[DFT-LDA] BaSrF4(11-20) surface in R-3m, rhombohedral, 6.4 Å thick: ionisation energy = 6.17 eV
[revPBE] Fe5Co2Pt2Ni in P2/m, monoclinic: V/N = 12.9 Å3/atom
[DFT (PBEsol)] 2H-silicon carbide(11-20) surface, H-terminated 7.7 Å slab: surface formation energy with respect to the bulk and H2 molecules = 0.015 J/m²
[DFT-LDA] CrSiTe3 in R-3, sheet, 1 layer: effective mass of electrons = 0.61 m_0
[HSEsol] gold monoiodide (AuI) in P4_2/ncm, tetragonal, 2D slab, number of layers: 3: calculated direct gap Eg,dir = 2.533 eV
[DFT (PBEsol)] LaYNb2O8 in C2: calculated bandgap = 3.57 eV
[DFT (PBE)] W2MoN3 in P3m1, trigonal, neutral N vacancy (site 5 of 6), 48-atom supercell: electronic density of states near the Fermi level (within about 0.4 eV) = 0.689 states/eV per atom
[DFT (PBE)] BiSb3SeTe5(010) surface in Cm, monoclinic, 4.3 Å thick: specific surface energy = 0.14 J/m²
[DFT-LDA] Ga4Te2SeS in Cm (remark: doubtful: it includes the strain energy of another functional's geometry): formation energy per atom = -0.42 eV atom⁻¹
[WC] sodium bismuth sulfide (NaBiS2) in Fdd2, orthorhombic: calculated bandgap = 1.17 eV [experimental value: NaBiS2 (alloy, Fm-3m): band gap = 1.4 eV (nanostructure, optical absorption)]
[DFT (PBEsol)] BaPbSn2O6 in Amm2, orthorhombic, neutral O vacancy (2-fold site), 30-atom supercell: average nearest-neighbor outward relaxation at the defect site = -0.108 Å, largest atomic shift in the host crystal = 0.447 Å
[r2SCAN meta-GGA] Mg2AlB6 in P6/mmm, hexagonal, neutral B vacancy (site 1 of 2), 36-atom supercell: electronic density of states near the Fermi level (within about 0.4 eV) = 0.161 states/eV per atom
[vdW-DF-cx] WSSe in R3m, rhombohedral, 2D slab, layer number N = 1 (remark: doubtful): ionisation energy = 5.18 eV
[DFT (PBE)] aluminium oxide (Al2O3) in R3m, rhombohedral, N substituting for O (site 2 of 3), 4.76% N doping, -2% biaxial strain in the (0001) plane: length of lattice vector a = 2.980 Å, c-axis lattice parameter = 17.88 Å, mean dopant-site bond length (CN = 4) = 2.075 Å, relative variation of the volume per atom = 1.279 %
[PBE+D2] FeCo2(0001) surface in P-3m1, trigonal, 18.2 Å thick: work function = 5.07 eV
[r²SCAN+rVV10] HfTa2C3(001) surface in Immm, orthorhombic, 4.8 Å thick: electronic density of states near the Fermi level (within about 0.2 eV) = 0.590 states/eV per atom
[DFT (PBE)] CdPb in P-6m2, hexagonal (remark: doubtful: it includes the strain energy of another functional's geometry): formation energy per atom = 0.08 eV atom⁻¹
[DFT-LDA] ZrSn3S8 in P2/m, monoclinic: effective mass of electrons = 0.52 m_0
[PBE+D3] ZnSiPAs in R3m, rhombohedral: calculated bandgap = 0.00 eV
[DFT-LDA] RhIr3O8 in Cmmm, orthorhombic, neutral Ir vacancy (site 2 of 2), 24-atom host supercell, chemical potentials taken from the elemental phases: E_form = 4.16 eV
[rev-vdW-DF2] scacchite (manganese dichloride) in R-3m, rhombohedral, 2D slab, layer number N = 1 (remark: not the ground state): ionisation energy = 6.42 eV
[PBEsol+D3] AlB3P4 in P-43m: frequency of the highest optical mode at Γ in the computed cell = 717.5 1/cm, mixing energy relative to BP and AlP in the F-43m structure = 247.0 meV/atom
[PET-OMat-S (machine-learned potential)] RuCoSi2(001) surface in P2_1, monoclinic, 4.6 Å thick: specific surface energy = 1.95 J/m²
[PBE+D3(BJ)] WMo3S8 in P1, triclinic, Ta substituting for Mo (site 2 of 3), on 1 of 12 sublattice sites: length of lattice vector a = 3.169 Å, cell parameter along the b axis = 5.489 Å, c-axis lattice parameter = 12.02 Å, mean dopant-site bond length (CN = 6) = 2.437 Å, relative variation of the volume per atom = -0.220 %
[PBE+D3] Bi3SbTe6 in Cm, monoclinic, 2D slab, layer number N = 1: ionisation energy = 5.19 eV
[DFT (PBEsol)] Zn4S3Se(11-20) surface in P3m1, trigonal, 9.6 Å thick: specific surface energy = 0.45 J/m²
[MS2] wurtzite indium(III) antimonide(11-20) surface, 9.4 Å thick: calculated direct gap Eg,dir = 1.070 eV [experimental value: bulk InSb (zincblende, F-43m): band gap = 0.17 eV (300 K)]
[DFT (PBEsol)] InAlSb2 in Pmn2_1, orthorhombic, neutral In on the Al site, 32-atom host supercell, chemical potentials taken from the elemental phases: E_form = 0.08 eV
[BLYP] Y3Pd4 in R-3, neutral Y-on-Pd antisite (site 2 of 3), 28-atom cell, Pd-rich (remark: doubtful: it includes the strain energy of another functional's geometry): E_form = 4.13 eV
[AM05] PdPtSi2 in P2_1/m, monoclinic, Ag substituting for Pt, 25% Ag doping: electronic density of states near the Fermi level (within about 0.4 eV) = 0.287 states/eV per atom
[r2SCAN meta-GGA] TiCrAlC in P-3m1, (10-10) surface, 10.3 Å film (remark: doubtful: it includes the strain energy of another functional's geometry): specific surface energy = 2.94 J/m²
[PBE+D3(BJ)] CaB6 in Pm-3m, C substituting for B, 8.33% C: calculated energy separation between the highest filled and lowest empty states = 0.000 eV